Simulation summary

Crystal, Space group, Case, measured, Functional, Remark, Result
Bi2 Ca1, "Cmcm, #63", "(001) slab, film 9.0 angstroms in thickness", -, GGA-PBEsol, -, E_surf 0.6 J/m²
C1 N1 Nb1 Ta1, "P3m1, #156", "C-site S (S_C), 1/9 substitution", -, GGA-PBEsol, -, density of electronic states g(E) within roughly 0.4 eV on either side of the Fermi level 0.447 states/eV per atom
O1 Zn1, -, "(101̄0) slab, film 8.5 angstroms in thickness", electron affinity = 4.6 eV ((10-10) face), HSE06@PBE, -, electron affinity (EA) 4.6 eV
ordered Ti₂CTe₁.₅Se₀.₅, "Amm2, #38", -, -, rev-vdW-DF2, -, computed energy band gap 0.0 eV
Ag1 Al3, "P6̄m2, #187", "(112̄0) slab, film 13.0 angstroms in thickness", -, GGA-PBEsol, -, computed energy band gap 0.0 eV
ordered InP₀.₂₅As₀.₇₅, "Amm2, #38", "neutral In vacancy (V_In) (next to 4 As), 32-atom host supercell, chemical potentials taken from the elemental phases", -, PET-MAD-S 1.6+D3(BJ) (machine-learned potential), -, energy of formation 3.9 eV
I2 S1 Sb2 Se1, "P2₁/m, #11", "neutral Se vacancy (V_Se), 24-atom host supercell, chemical potentials taken from the elemental phases", -, PBEsol+D3(BJ), doubtful: it includes the strain energy of another functional's geometry, energy of formation 1.6 eV
Al4 As3 B2 Sb3, "P3m1, #156", "neutral As vacancy (V_As) (next to 1 Al and 3 B), 36-atom supercell", -, HSE06 hybrid DFT, "doubtful: the moment doesn't fit the electron count, so bands are partly filled on this k-mesh", computed E_LUMO − E_HOMO 0.000 eV; total magnetization of the cell 1.49 μB; largest local magnetic moment (spin contribution) 0.168 μB
Ca1 Ga1 Ge1 H1, "P3m1, #156", -, -, DFT-LDA, -, computed largest gap near EF 0.323 eV; computed E_LUMO − E_HOMO 0.323 eV
ordered Mg₀.₅Cd₀.₂₅Zn₀.₂₅O, "P4mm, #99", "neutral antisite Mg on the Cd sublattice (Mg_Cd), 32-atom host supercell, chemical potentials taken from the elemental phases", -, SevenNet-l3i5 (machine-learned potential), -, energy of formation -3.8 eV
orthorhombic LaScO₃, "Pnma, #62", "(100) slab, film 11.5 angstroms in thickness", bulk LaScO3 (Pnma): band gap = 6.0 eV (onset of optical conductivity), B3LYP, -, computed energy band gap 5.1 eV
Rh1 Ru1, "R3̄m, #166", "(112̄0) slab, film 4.0 angstroms in thickness", -, GGA-PBEsol, -, E_vac − EF 4.6 eV
Co1 Cu1 Ni1, "Imm2, #44", -, -, PET-OMat-S (machine-learned potential), without LO-TO splitting, highest phonon wavenumber at q = 0 (without LO–TO splitting) 257 1/cm
FeCl2, P42/mnm, -, "FeCl2 (R-3m): ordered moment = 4.5 μB (for Fe, neutron diffraction)", GGA-PBE, not the ground state, spin polarization near EF -100 %; largest local magnetic moment (spin contribution) 3.440 μB
YAl2N3, Cmc21, "(110) surface, 10.0 Å film", -, DFT-LDA, -, computed energy band gap 2.1 eV
LaSbTe, P4/nmm, -, -, GGA-PBE, doubtful, density of electronic states g(E) within roughly 0.2 eV on either side of the Fermi level 0.210 states/eV per atom